First-principles data

Pt2IrNiSi4 (Pm) was studied in PBEsol, where its average DOS within approximately ±0.2 eV of the Fermi level equals 0.246 states/eV per atom. Within r²SCAN, Ti4CoAl3 intermetallic (Cm, no. 8) ((001)-plane biaxial strain: -1%) is found to have a V/N of 15.2 Å^3/atom. Cr3Mg4Al4 intermetallic (Cm, no. 8) was studied in PET-OMat-S (machine-learned potential), where its softest optical mode frequency at q = 0 (negative if unstable) equals 88.32 1/cm. Within HSE06, BaSrPt2Pb6 intermetallic (Amm2, no. 38) is found to have a formation enthalpy of -0.51 eV/atom. Within r²SCAN, TiRhCu2 (I4/mmm) (-1.5% uniaxial strain along [100]) is found to have a c of 8.186 Å, a D_calc of 8.879 g cm⁻³, a nearest-neighbor distance averaged over all atoms of 2.520 Å, a shortest Cu–neighbor distance in the first coordination shell of 2.520 Å, a longest Cu–neighbour distance in the first coordination sphere of 2.729 Å and an average strain perpendicular to the loading direction of 0.629 %. Within HISS, Ru2AgCu3 intermetallic (Amm2, no. 38) ([001] axis strained uniaxially by -1.5%) is found to have a theoretical electronic band gap of 0.00 eV. Within r²SCAN, LuNi5 intermetallic (P6/mmm, no. 191) is found to have a magnetic moment per atom of 0.32 μB per atom. Within PET-OMAD-S (machine-learned potential), cubic pyrochlore calcium pyrotantalate is found to have a V/N of 12.8 Å^3/atom. In experiments on Ca2Ta2O7 (Fd-3m), the volume is 12.67 Å³/atom (diffraction).